Computed values

* Hf$_2$PNSe (space group Pnma): r2SCAN+rVV10 formation energy from the elements -1.46 eV/atom
* Fe2AlSn (space group Pmn21): r2SCAN formation energy from the elements 0.11 eV/atom
* NaAgCuAuS$_2$ (space group P2/c): HSE06 formation energy from the elements -0.49 eV/atom
* Zn$_4$MoN$_4$ (space group P2$_1$): r2SCAN formation energy from the elements -0.28 eV/atom
* Ni$_3$Pd$_2$ (space group R$\bar{3}$m): r2SCAN formation energy from the elements 0.06 eV/atom
* MgSe (space group I-43d): r2SCAN formation energy from the elements -1.34 eV/atom; vs measured: MgSe (Fm-3m): formation enthalpy -293 kJ/mol (powder, tabulated experimental enthalpy)
* GeV2S7 (space group P1): r2SCAN+rVV10 formation energy from the elements -0.70 eV/atom
* Yb2MoN4 (space group P21/c): r2SCAN formation energy from the elements -1.10 eV/atom
* CrIrSi$_2$ (space group Pmn2$_1$): r2SCAN formation energy from the elements -0.43 eV/atom
* cubic double perovskite Ba$_2$YMoO$_6$: r2SCAN formation energy from the elements -3.08 eV/atom
* MoSbO$_5$ (space group Cc): r2SCAN+rVV10 formation energy from the elements -1.77 eV/atom
* Mn2CrSbS6 (space group P-1): r2SCAN+rVV10 formation energy from the elements -0.71 eV/atom
* ordered Ge$_{0.4}$Si$_{0.6}$Se (space group C2): r2SCAN+rVV10 formation energy from the elements -0.24 eV/atom
* TiRuIrO$_6$ (space group P4$_2$nm): r2SCAN+U formation energy from the elements -1.83 eV/atom
* Y$_{16}$O$_{23}$ (space group P1), non-spin-polarized: r2SCAN formation energy from the elements -3.79 eV/atom
* LaAu$_2$Pb$_2$ (space group P4/nmm): r2SCAN formation energy from the elements -0.47 eV/atom
* Ca$_4$TiO$_5$ (space group C2/m): r2SCAN+U formation energy from the elements -3.12 eV/atom
* Fe$_6$NiPt (space group Fm$\bar{3}$m): r2SCAN formation energy from the elements -0.05 eV/atom
* AgGa$_4$P$_3$Se$_2$ (space group I$\bar{4}$m2): r2SCAN+rVV10 formation energy from the elements -0.50 eV/atom
* SrNi(SeO$_4$)$_2$ (space group R$\bar{3}$): r2SCAN+U formation energy from the elements -1.42 eV/atom
* LaNbO$_3$ (space group Pbca): r2SCAN formation energy from the elements -3.23 eV/atom
* AlPO$_4$ (space group R3c): r2SCAN formation energy from the elements -2.83 eV/atom; vs measured: AlPO4 (phase not stated): formation enthalpy -1733.8 kJ/mol (single crystal, 298 K)
* Sr$_3$WP$_4$ (space group P2$_1$/c): r2SCAN formation energy from the elements -1.02 eV/atom
* Cu$_2$Co$_3$O$_4$ (space group Pca2$_1$): r2SCAN+U formation energy from the elements -0.98 eV/atom
* K$_3$NbTe$_4$ (space group I$\bar{4}$3m): r2SCAN+rVV10 formation energy from the elements -0.94 eV/atom
* AlSiNSeF$_2$ (space group Cmcm): r2SCAN+rVV10 formation energy from the elements -2.01 eV/atom
* LaFeSnO$_5$ (space group P2$_1$): r2SCAN+U+rVV10 formation energy from the elements -2.50 eV/atom
* Ir$_4$B (space group P2$_1$/m): r2SCAN formation energy from the elements -0.09 eV/atom
* SrTa2P2 (space group I4/mmm): r2SCAN formation energy from the elements -0.87 eV/atom
* Cu4(SO4)Te (space group P213): r2SCAN+rVV10 formation energy from the elements -0.66 eV/atom
* Y$_4$Zr$_3$O$_{12}$ (space group P$\bar{1}$): r2SCAN formation energy from the elements -3.84 eV/atom
* Ta2Ru3 (space group P-1): r2SCAN formation energy from the elements -0.33 eV/atom